Compound & Symmetry & Case & Method & Calculated bandgap energy [eV] & experimental value \\
\hline
tetragonal ordered Zr0.5Ti0.5O2 & P-4m2, #115 & under 4 GPa & PBE0 & 4.60 & Zr0.5Ti0.5O2 (alloy, Pbcn) at ambient pressure: band gap = 3.65 eV (diffuse reflectance at room temperature) \\
monoclinic Ga5AlP6 & Pm, #6 & - & GGA-PBEsol & 1.46 & - \\
h-BN & P63/mmc & -1% biaxial strain in the (0001) plane & HSE06@PBE & 4.92 & unstrained BN (hexagonal, P63/mmc): band gap = 6.4 eV (approximate) \\
trigonal Ba3PbTa2O9 & P-3m1, #164 & - & GGA-PBEsol & 2.46 & - \\
tetragonal CrB & I41/amd, #141 & under uniaxial strain of -1.5% in the [100] direction, other dimensions fixed & GGA-PBE & 0.00 & unstrained CrB (orthorhombic, Bf type, Cmcm): band gap = 0 eV (metallic, no gap) \\
cubic Mg3CTe & Pm-3m, #221 & (001)-plane biaxial strain: -1.6% & PBE0@PBE & 1.89 & - \\
Cd6SeTe5 & P3m1 & - & GGA-PBEsol & 0.40 & - \\
delafossite YCuO2 & R-3m, #166 & +0.5% uniaxial strain parallel to [0001] & PBE0 & 4.72 & unstrained YCuO2 (phase not stated): optical gap = 3.5 eV \\
trigonal Cd3S2Te & P3m1, #156 & - & HSE & 0.69 & - \\
hexagonal TiSTe & P63mc, #186 & using the MoSTe cell parameters & HSEsol & 0.00 & - \\
W2Mo2STe7 & Cm & - & LDA & 0.56 & - \\
tetragonal BaMnSb2 & I4/mmm, #139 & under uniaxial strain of +1.5% in the [001] direction, other dimensions fixed & optB86b-vdW & 0.00 & - \\